Task: estimate the MACE-MPA-0 (machine-learned potential) result for Ti$_2$WAl$_5$ [Pmm2, #25].
Answer: volume 16 Å³ per atom

Q: What does PET-OMat-S (machine-learned potential) give for Nb$_2$Ni [I4/mcm, #140]?
A: The volume is 16 Å³ per atom.

Task: estimate the MACE-MPA-0 (machine-learned potential) result for La$_2$YO$_3$ [P$\bar{3}$m1, #164] (-1.2% biaxial strain in the (0001) plane).
Answer: volume 16 Å³ per atom

Task: estimate the DFT (r2SCAN) result for Al4PAsSb2 [Cm].
Answer: volume 25 Å³ per atom

Q: What does rVV10 give for Hf$_2$TaSe$_4$Te$_2$ [P3m1, #156] (+0.5% uniaxial strain along [1-100])?
A: The volume is 27 Å³ per atom.

Q: What does DFT (r2SCAN) give for Ca$_2$LaSe$_3$ [Immm, #71]?
A: The volume is 27 Å³ per atom.

Task: estimate the DFT (LDA) result for Na$_2$PdC$_2$ [P$\bar{3}$m1, #164] (-1.2% uniaxial strain along [0001]).
Answer: volume 17 Å³ per atom

Task: estimate the MACE-MPA-0 (machine-learned potential) result for Sr2CoRuFe2Si4 [C222].
Answer: volume 17 Å³ per atom

Q: What does PET-OMat-S (machine-learned potential) give for TaWMoAs$_3$ [R3, #146]?
A: The volume is 17 Å³ per atom.

Task: estimate the rev-vdW-DF2 result for HfNb$_2$ [P$\bar{6}$m2, #187].
Answer: volume 19 Å³ per atom

Task: estimate the hybrid DFT (HSE06) result for CdPb2SeTe2 [I-4m2].
Answer: volume 41 Å³ per atom

Task: estimate the DFT-PBEsol result for TaCoNi$_2$ [Fmmm, #69].
Answer: volume 12 Å³ per atom

Task: estimate the rigid-ion Morse (force field) result for BaMg$_2$O$_3$ [Immm, #71] (-2.25% biaxial strain in the (010) plane).
Answer: volume 13 Å³ per atom

Task: estimate the DFT-PBEsol result for Sr$_3$Co$_2$O$_6$ [I4/mmm, #139].
Answer: volume 13 Å³ per atom

Q: What does DFT-PBEsol give for CsBeCl$_3$ [Cmc2$_1$, #36]?
A: The volume is 29 Å³ per atom.

Q: What does DFT-PBEsol give for InB4PAs4 [I-4]?
A: The volume is 15 Å³ per atom.

Q: What does r2SCAN+D3(BJ) give for ordered Hf$_{0.5}$Ti$_{0.5}$SeTe [P2/m, #10]?
A: The volume is 27 Å³ per atom.

Q: What does DFT (r2SCAN) give for Ba$_3$Sr$_3$P$_3$I$_2$Cl [Cm, #8]?
A: The volume is 36 Å³ per atom.

Task: estimate the r2SCAN+D3(BJ)+SOC result for Zr3S3Se2Te [P3m1] (-0.8% biaxial strain in the (0001) plane).
Answer: volume 25 Å³ per atom

Task: estimate the PET-OMat-S (machine-learned potential) result for rhombohedral KNbO$_3$ (+2% biaxial strain in the (11-20) plane).
Answer: volume 14 Å³ per atom
In the lab, unstrained KNbO3 (P4mm) shows a volume of 12.98 Å³/atom (diffraction).

Q: What does MACE-MPA-0 (machine-learned potential) give for Ga$_4$Al$_2$PSb$_5$ [P3m1, #156]?
A: The volume is 28 Å³ per atom.

Task: estimate the DFT (r2SCAN) result for AgCuCdSnSe$_4$ [I$\bar{4}$, #82].
Answer: volume 26 Å³ per atom

Task: estimate the DFT (r2SCAN) result for AlGa$_2$NAs$_2$ [Imm2, #44] (+2.25% uniaxial strain along [100]).
Answer: volume 18 Å³ per atom

Q: What does DFT-PBEsol give for Nb$_2$MoZn [P4/mmm, #123]?
A: The volume is 16 Å³ per atom.